First-principles data

| Formula | Space group | Case | lab value | Functional | Remark | E_vac − EF [eV] |
|---|---|---|---|---|---|---|
| LaAu2ZnAl2(11-20) | P-3m1 | 6.6 Å film | - | WC | - | 3.7 |
| Nb8W(110) | I4/mmm | 20.8 Å film | - | r2SCAN meta-GGA | - | 4.6 |
| Ti4MoIr3(100) | I4/mmm | 8.8 Å film | - | r2SCAN+SOC | - | 4.6 |
| Y2Sb(100) | P4/nmm | 6.6 Å film | - | r2SCAN meta-GGA | - | 3.2 |
| full-Heusler TiMn2Al(110) | - | 10.4 Å film | - | DFT (PBEsol) | doubtful | 4.7 |
| Mg6InBi5(010) | P-1 | 6.5 Å film | - | BEEF-vdW | - | 4.2 |
| SnSe2 | R-3m | isolated sheet, 5 layers | SnSe2 (layered, van der Waals, P-3m1): work function 4.9 eV (few layers, doped, (001) face, Kelvin probe force microscopy) | rVV10 | doubtful | 6.0 |
| PtNi2Ge4(0001) | R-3m | 16.9 Å film | - | r2SCAN-L | - | 4.1 |